Calculated properties

Al2CuRu (space group Cmmm)
functional: SevenNet-l3i5 (machine-learned potential)
remark: without LO-TO splitting
highest phonon wavenumber at q = 0 (without LO–TO splitting): 387 cm⁻¹

WPt3 (space group I4/mmm)
functional: EAM (force field)
remark: without LO-TO splitting
highest phonon wavenumber at q = 0 (without LO–TO splitting): 154 cm⁻¹

ordered Ba0.5Sr0.5HfS3 (space group P-6m2)
functional: PET-OMAD-S (machine-learned potential)
remark: without LO-TO splitting
highest phonon wavenumber at q = 0 (without LO–TO splitting): 366 cm⁻¹

germanium(IV) selenide (GeSe2) (space group P-3m1)
functional: optB88-vdW
remark: without LO-TO splitting
highest phonon wavenumber at q = 0 (without LO–TO splitting): 257 cm⁻¹

4H-carborundum, +0.5% biaxial strain parallel to (10-10)
functional: PBEsol
remark: without LO-TO splitting
highest phonon wavenumber at q = 0 (without LO–TO splitting): 896 cm⁻¹
observed: unstrained SiC (3-layer polytype, F-43m): highest zone-centre phonon 795 cm⁻¹ (Raman)

δ-yttrium(II) hydride
functional: optB88-vdW
remark: without LO-TO splitting
highest phonon wavenumber at q = 0 (without LO–TO splitting): 1131 cm⁻¹

GaAl2Sb3 (space group P3m1), -1.2% uniaxial strain along [0001]
functional: PET-OMAD-S (machine-learned potential)
remark: without LO-TO splitting
highest phonon wavenumber at q = 0 (without LO–TO splitting): 327 cm⁻¹

MoSeTe, 2D sheet, biaxially strained in plane by +0.5%
functional: Stillinger-Weber (force field)
remark: without LO-TO splitting
highest phonon wavenumber at q = 0 (without LO–TO splitting): 379 cm⁻¹